Calculations on chalcopyrite AgAlS2 (I-42d) (-1% biaxial strain in the (100) plane) with PET-OMat-S+D3(BJ) (machine-learned potential) yield a ΔE vs. the undeformed cell of 0.794 meV/atom and an avg. in-plane stress (+ = tension) of -0.618 GPa.
With r2SCAN, we obtain for HfRu₃C (Pm3̄m, No. 221) (biaxial ε∥ = -0.8%, (110) plane) a volume of 13.2 Å^3/atom.
With PBEsol, we obtain for In₆GaN₇ (R3, No. 146) (+2.4% [11̄00] uniaxial strain, lateral dimensions fixed) a ΔE vs. the undeformed cell of 5.885 meV/atom and a uniaxial normal stress (compression negative) of 5.464 GPa.
With HSE12, we obtain for Mg₃SSe₂ (P3m1, No. 156) a calculated smallest direct gap of 4.058 eV and a direction-averaged hole mass mh (harmonic mean) of 0.794 m_0.
With r2SCAN, we obtain for Ba4Zr3Se10 (I4/mmm) a unit-cell parameter a of 5.244 Å, a unit-cell parameter c of 37.24 Å, a ρ_calc of 5.229 g cm⁻³ and a mean NN distance of 2.811 Å.
With PBEsol, we obtain for Nb₂MnFeIr₂Al₂ (P4̄m2, No. 115) an electronic density of states near the Fermi level (within about 0.2 eV) of 0.272 states/eV per atom, a spin polarisation in the vicinity of the Fermi level of 69.42 % and a largest on-site spin moment of 1.231 Bohr magnetons.
Calculations on In4SeS (P-3m1) with r2SCAN+rVV10 yield a ρ_calc of 6.176 g cm⁻³, a mean NN distance of 2.838 Å, a unit-cell parameter a of 3.946 Å, a unit-cell parameter c of 22.74 Å and a mean first-shell distance at the In site of 2.990 Å.
Calculations on Hf2Ir2Co2ZnIn (P-4m2) with PET-OMat-S (machine-learned potential) (remark: without LO-TO splitting) yield a top zone-centre optical mode of 203 cm^-1.
With r2SCAN, we obtain for TaCo4Al3 (P4/mmm) a volume of 11.9 Å^3/atom.
With LDA, we obtain for CoCuAl (F4̄3m, No. 216) (remark: doubtful: it includes the strain energy of another functional's geometry) an enthalpy of formation of 0.20 eV atom⁻¹.
With PBEsol+D3(BJ), we obtain for NaIn₃As₂Se₂ (P4̄m2, No. 115) (with the lattice vectors of CuIn₃As₂Se₂) a direction-averaged hole mass mh (harmonic mean) of 0.190 m_0.
With MACE-MPA-0 (machine-learned potential), we obtain for Ta2Nb2Cr6CoNi (P2/m) a G_VRH of 80.76 GPa, a Young's modulus (Voigt–Reuss–Hill average) of 214.2 GPa, a Poisson's ratio νH in the Hill approximation of 0.326, a longitudinal sound speed in the polycrystalline material of 5.630 km s⁻¹, an aggregate shear-wave velocity VS of 2.859 km s⁻¹ and a Debye temperature from elastic wave velocities of 398.8 K.
With r2SCAN+D3(BJ), we obtain for NbW₃Se₅Te₃ (P3m1, No. 156) an enthalpy of formation of -0.48 eV atom⁻¹.
With r2SCAN, we obtain for ScZr₂Ag₃Al₃ (Amm2, No. 38) a ρ_calc of 6.232 g cm⁻³, a mean NN distance of 2.714 Å, a unit-cell parameter a of 4.172 Å, a cell length b of 11.75 Å, a unit-cell parameter c of 6.868 Å and a mean Ag-site bond distance (CN = 9) of 2.797 Å.
Calculations on Ru₂NiSn (P4/mmm, No. 123) with PBEsol (remark: without LO-TO splitting) yield a top zone-centre optical mode of 275 cm^-1.
Calculations on ZrIrSi (P2₁/m, No. 11) with TM yield a calculated VBM–CBM gap of 0.00 eV. When ZrIrSi (C37 (Co2Si type), Pnma) is measured, the band gap is 0 eV (a metal, no gap).
With HSE06, we obtain for LaLuV2O8 (I-4m2) (-2.4% biaxial strain in the (100) plane) a calculated smallest direct gap of 4.592 eV.
Calculations on MoSnS₂Te₂ (P3̄m1, No. 164) with rev-vdW-DF2 yield a volume of 23.2 Å^3/atom.
Calculations on CoIn₂TiO₆ (R3, No. 146) with PBEsol yield a volume of 11.3 Å^3/atom.
With PBEsol, we obtain for NaZn₄As₃ (R3̄m, No. 166) (+0.8% uniaxial strain parallel to [112̄0]) a volume of 19.9 Å^3/atom. In experiments on unstrained NaZn4As3 (R-3m), the volume is 20.61 Å³/atom (200 K, diffraction).
With PBEsol, we obtain for TiTaFeCo (F4̄3m, No. 216) (biaxial ε∥ = -3%, (001) plane) a calculated VBM–CBM gap of 0.00 eV.
Calculations on Hg5S3Se2 (Cm) with r2SCAN yield a shortest center-to-vertex distance in the Hg coordination polyhedron of 2.562 Å and a longest Hg–X distance (X = first-shell neighbor) of 2.682 Å.
With vdW-DF3-opt2, we obtain for SrLaF₅ (P4/mmm, No. 123) (remark: doubtful) an electron effective mass of 8.35 m_0.
With HSE12s+SOC, we obtain for fergusonite LuNbO4 (C2/c) (-2% uniaxial strain along [010]) a volume of 11.6 Å^3/atom.
With HSE06, we obtain for RbCuF₆ (R3̄, No. 148) (remark: doubtful: two programs disagree under PBEsol) a calculated VBM–CBM gap of 2.85 eV.
Calculations on Cd₂ZnSSe₂ (Cmc2₁, No. 36) with HSE06 yield a longest Se–X distance (X = first-shell neighbor) of 2.659 Å.
With r2SCAN, we obtain for Ga₆As₅Sb (Pm, No. 6) a direction-averaged hole mass mh (harmonic mean) of 0.093 m_0 and a median optical excitation energy of 4.014 eV.
With PBEsol, we obtain for SrNi₂Ga₂ (Fddd, No. 70) a lowest q = 0 optical phonon frequency ν_opt (minus sign if imaginary) of 48.29 cm^-1.
Calculations on Fe₆PtPdNi₂ (P4mm, No. 99) ((001)-plane biaxial strain: -4.5%, cell clamped out of plane) with HISS (remark: doubtful: the run may have ended in a false, metastable or unconverged electronic or spin state) yield an electronic density of states near the Fermi level (within about 0.2 eV) of 0.280 states/eV per atom and a spin polarisation in the vicinity of the Fermi level of -36.54 %.
Calculations on HfZrSnO₆ (P3m1, No. 156) with MACE-MPA-0 (machine-learned potential) (remark: without LO-TO splitting) yield a top zone-centre optical mode of 600 cm^-1.
With v2-sregTM, we obtain for manganese ditelluride (Pnnm, No. 58) a net magnetization of 0.00 μB per atom.
With HISS+SOC, we obtain for AuBi (P6₃/mmc, No. 194) (remark: doubtful) a ⟨vF⟩ of 6.812 10⁵ m/s.